Computed values

## cobalt tungsten phosphide (CoWP) (#62), (001)-oriented surface, 10.0 Å film
revPBE results
E_vac − EF: 3.92 eV

## AlB2 (aluminium diboride) (#191), (11-20)-oriented surface, 6.0 Å film
DFT-PBE results
E_vac − EF: 4.77 eV

## Cu-Al compound Cu3Al2, thin (001)-oriented layer, about 10 Å thick ({103} on the underlying tetragonal axes), with Sn for the outermost Al
DFT-PBE results
E_vac − EF: 4.37 eV

## Co2GeSi (P21), (001) surface, 9.1 Å film
DFT-PBE results
E_vac − EF: 4.52 eV

## CoNiSi4 (P4/mmm), (101) surface, 9.3 Å film
DFT (LDA) results
E_vac − EF: 5.15 eV

## Mo-Fe-Ga compound MoFeGa (#107), (100)-oriented surface, 4.3 Å film
revPBE results
remark: doubtful
E_vac − EF: 3.63 eV

## (110)-oriented TiWGe2Si2 surface (#22), 6.2 Å film
DFT-PBEsol results
E_vac − EF: 4.44 eV

## (100)-oriented orthorhombic PdSn surface, 12.2 Å film
rev-vdW-DF2 results
E_vac − EF: 4.49 eV

## Hf3SSe2Te3, neutral Te vacancy (VTe) (site 2 of 3) in a sheet, 27-atom cell
DFT-PBE results
remark: doubtful
E_vac − EF: 4.51 eV

## palladium gallium antimonide (Pd2GaSb) (#31), (100)-oriented surface, 3.7 Å film
DFT-r2SCAN results
E_vac − EF: 4.53 eV

## ZrSe2 (P63/mmc), sheet, 5 layers
PBE+D3(BJ) results
E_vac − EF: 5.68 eV
observed: ZrSe2 (P-3m1): work function 5.22 eV (single crystal, (001) face, photoemission)

## (001)-oriented rutile-type palladium difluoride surface (#136), 6.9 Å film
DFT-PBE results
E_vac − EF: 5.53 eV

## ZrGeSi (Fdd2), (010) surface, 6.8 Å film
DFT-PBEsol results
E_vac − EF: 3.67 eV

## MoGe2 (Pnma), (001) surface, 8.5 Å film
DFT-PBEsol results
E_vac − EF: 4.04 eV

## Au-Cd compound Au3Cd2 (#12), (001)-oriented surface, 14.2 Å film
revPBE results
E_vac − EF: 4.16 eV

## NiAl3 (C2/m), (010) surface, 5.6 Å film
DFT-PBEsol results
E_vac − EF: 4.40 eV